Calculated properties

When a sheet of Bi3Sb3SeS2Te6 (-0.8% biaxial strain in its plane) is calculated with PBE+D3(BJ) (remark: doubtful), the E_vac − E_CBM is 4.0 eV.
When a sheet of SnS2 (tin disulfide) (+1.6% uniaxial strain along a shortest lattice vector, other dimensions held) is calculated with WC, the calculated energy band gap is 1.5 eV.
When ordered Sc0.5In0.5N (R-3m) is calculated with SCAN, the volume is 12 Å3/atom.
We ran r²SCAN on YH2 (Fm-3m) (on the lattice of LaH2) and found that its frequency of the lowest Γ-point optical mode (negative values denote imaginary frequencies) is 599.1 cm⁻¹.
We ran GGA-PBEsol on NbSi5C5Sn (Pm) and found that its average distance from the Nb site to its 4 nearest neighbors is 2.346 Å.
We ran GGA-PBE on YGaN2 (P4/mmm) and found that its volume is 13 Å3/atom.
When C15 yttrium dialuminide is calculated with MACE-MPA-0 (machine-learned potential) (remark: without LO-TO splitting), the highest-frequency Γ mode without LO–TO splitting is 317 cm⁻¹.
Experimentally, BP (F-43m) has an electronic permittivity of 7.8 (300 K) and a refractive index of 3.25 (at 589 nm). We ran LDA on zinc-blende BP (F-43m) and found that its average ε∞ is 9.150, its directionally averaged long-wavelength refractive index is 3.025 and its linear birefringence (e-ray index minus o-ray index) is 0.000.
When Ag6InSn (P4/mmm) (-4.5% biaxial strain in the (001) plane, other dimensions held) is calculated with GGA-PBEsol, the electronic density of states near the Fermi level (within about 0.2 eV) is 0.278 states/eV per atom and the average in-plane stress (tensile positive) is -12.97 GPa.
When GaAlAsSb (R3m) is calculated with GGA-PBE (remark: without LO-TO splitting), the highest-frequency Γ mode without LO–TO splitting is 310 cm⁻¹.
We ran LDA on ordered PbS0.5Se0.5 (Pmm2) and found that its ΔHf is -0.6 eV atom⁻¹.
We ran PBE+D3(BJ) on ordered BeI1.25Br0.75 (P1) (at 1 GPa) and found that its calculated energy band gap is 4.0 eV.
When LaYAl2O6 (Imm2) is calculated with HSE06, the calculated energy band gap is 5.8 eV.
When MgZr2O5 (Cmcm) is calculated with GGA-PBEsol, the conduction-band effective mass is 1.50 m_e.
When Mo3Cr3Si2 (R32) (+3% uniaxial strain along [0001]) is calculated with GGA-PBEsol, the electronic density of states near the Fermi level (within about 0.2 eV) is 0.652 states/eV per atom, the E(ε) − E(0) is 11.36 meV atom⁻¹ and the uniaxial stress (tension positive) is 9.554 GPa.
Measurements on unstrained MnZn (Pm-3m) find a volume of 14.47 Å³/atom (diffraction). When B2 MnZn (Pm-3m) (+0.8% biaxial strain in the (001) plane) is calculated with GGA-PBE, the volume is 14 Å3/atom.
When a sheet of GaSe (gallium selenide) is calculated with HSE06@PBE, the calculated energy band gap is 2.6 eV.
When LaYNb2O8 (P2) (+1.5% biaxial strain in the (100) plane) is calculated with TPSS, the calculated minimum direct band gap is 3.755 eV.
In experiments on YB2 (P6/mmm), the volume is 11.98 Å³/atom (diffraction). When AlB2-type yttrium diboride (P6/mmm) is calculated with GGA-PBEsol, the volume is 12 Å3/atom.
When Pt2Si3 (P63/mmc) is calculated with GGA-PBEsol, the volume is 16 Å3/atom.
We ran r²SCAN on TaNb2N3 (Immm) (at 2 GPa) and found that its electronic density of states near the Fermi level (within about 0.2 eV) is 0.440 states/eV per atom.
When Sc3BAl2N6 (Amm2) is calculated with r²SCAN, the hole effective mass (harmonic mean over directions) is 0.409 m_e.
We ran PBE+D3(BJ) on Sr3Ga2O5Cl2 (I4/mmm) and found that its D_calc is 4.979 g/cm³, its mean NN distance is 2.284 Å, its cell length a is 3.919 Å, its c is 24.03 Å and its average first-shell bond length around the Sr site is 2.740 Å.
We ran PET-OMAD-S (machine-learned potential) on NiGaZn2 (P4/mmm) (+1.5% biaxial strain in the (001) plane) and found that its E(ε) − E(0) is 2.209 meV atom⁻¹ and its average in-plane stress (tensile positive) is 1.649 GPa.
We ran r²SCAN on TaNbO5 (Pmc21) (-2.25% biaxial strain in the (001) plane) and found that its E(ε) − E(0) is 5.914 meV atom⁻¹ and its average in-plane stress (tensile positive) is -2.161 GPa.
We ran LDA on TiSi2O6 (C222) (P2 order with 67% unlike pairs) and found that its calculated energy band gap is 4.3 eV.
We ran revTPSS on TiNbO4 (P21/c) (remark: doubtful) and found that its electronic density of states near the Fermi level (within about 0.4 eV) is 0.509 states/eV per atom and its near-EF spin polarization is 61.14 %.
When Li2Zn3Te4 (P-43m) (-1.6% biaxial strain in the (111) plane) is calculated with GGA-PBEsol, the E(ε) − E(0) is 3.188 meV atom⁻¹ and the average in-plane stress (tensile positive) is -1.216 GPa.
When ordered W0.25Mo0.75N (Fdd2) is calculated with MACE-MPA-0 (machine-learned potential), the polycrystalline transverse sound velocity is 4.416 km/s and the θD from elastic constants is 681.6 K.
We ran r²SCAN on Cs4SnTeS3 (Cc) (remark: doubtful: it includes the strain energy of another functional's geometry) and found that its configurational energy (R3m ordering taken as zero) is -8.888 meV atom⁻¹.
When ordered In0.5Al0.5P (R3m) (+2% biaxial strain in the (0001) plane, other dimensions held) is calculated with r²SCAN, the conduction-band effective mass is 0.13 m_e.
When Ga2AlBAs4 (R3m) is calculated with PET-OMat-S (machine-learned potential) (remark: without LO-TO splitting), the highest-frequency Γ mode without LO–TO splitting is 613 cm⁻¹.